With DFT-PBE, we obtain for InGa2Al3N6 [Cm] (-1.2% biaxial strain in the (010) plane) (remark: doubtful) an orientationally averaged effective hole mass (harmonic average) of 0.930 m_0.
Calculations on zinc blende Si$_{0.5}$Ge$_{0.5}$ [F$\bar{4}$3m] with DFT-PBE yield a V/N of 22.5 Å3/atom.
With DFT-PBE, we obtain for MgPtO$_{2}$ [R$\bar{3}$m] (+2% [11$\bar{2}$0] uniaxial strain) a V/N of 11.8 Å3/atom.
With DFT (LDA), we obtain for Ni [Im$\bar{3}$m] a magnetic moment of 0.00 Bohr magnetons per atom. Experimentally, Ni (bcc, Im-3m) has a saturation moment per atom of 0.52 μB (film under 3.5 nm thick on GaAs(001)).
With DFT-PBEsol, we obtain for NiWMo2 [Cmm2] (+1.6% uniaxial strain along [100]) a V/N of 14.3 Å3/atom.
Calculations on ordered Sn$_{0.5}$Ge$_{0.5}$Te [Cm] with MACE-MPA-0 (machine-learned potential) yield a lowest ω$_{opt}$(Γ) (< 0 if imaginary) of 67.17 cm⁻¹.
Calculations on Ba$_{4}$Ni$_{6}$SO$_{16}$ [Fmm2] with PBE+U yield a ΔH$_{f}$ of -1.78 eV/atom.
Calculations on LaScAlN3 [P3m1] with PET-MAD-S 1.6 (machine-learned potential) yield a second-order elastic constant C$_{44}$ of 95.42 GPa, a ν$_{VRH}$ of 0.287, a polycrystalline longitudinal elastic wave velocity v$_{l}$ of 6.977 km s⁻¹, a transverse elastic wave velocity in the polycrystal of 3.815 km s⁻¹ and an elastic-constant Debye temperature T$_{D}$ of 548.0 K.
Calculations on NbSSe [R3m] with r2SCAN+D3(BJ) (remark: doubtful) yield a lattice parameter a of 3.395 Å and a c of 18.75 Å.
Calculations on hexagonal close-packed Lu with DFT-PBE yield a V/N of 29.0 Å3/atom. As measured, Lu (P63/mmc) has a volume of 29.69 Å³/atom (diffraction).
Calculations on Sn3As2 [Pn-3m] with DFT-PBE (remark: doubtful: the k-mesh, or the interpolation on it, may be too coarse) yield a density of states within about 0.2 eV of the Fermi energy of 0.281 states/eV per atom.
With DFT-PBE, we obtain for wurtzite InN [P6$_{3}$mc] (under +2.25% shear between [11$\bar{2}$0] and [0001]) a lowest ω$_{opt}$(Γ) (< 0 if imaginary) of 83.87 cm⁻¹.
Calculations on 4H-Ag with vdW-DF-cx yield a density of states within about 0.2 eV of the Fermi energy of 0.268 states/eV per atom and a Fermi-surface average of v$_{F}$ of 13.89 10⁵ m/s.
Calculations on TiMoSi$_{4}$ [Amm2] with DFT-r2SCAN yield a lattice parameter a of 3.545 Å, a unit-cell parameter b of 3.466 Å, a c of 13.82 Å, a density of 5.011 g cm⁻³ and an average distance from each atom to its closest neighbor of 2.484 Å.
With GW (G₀W₀@PBE), we obtain for rutile-type SiO$_{2}$ (under +3.6% shear between [001] and [100]) a calculated lowest direct bandgap of 7.515 eV. Experimentally, unstrained SiO2 (P42/mnm) has an optical gap of 8.75 eV (single crystal, 290 K, optical absorption threshold).
Calculations on a two-dimensional (2D) nanosheet of ordered Mg$_{0.5}$Cd$_{0.5}$Br$_{2}$ with DFT (LDA) yield an ionization potential (IP) of 7.23 eV.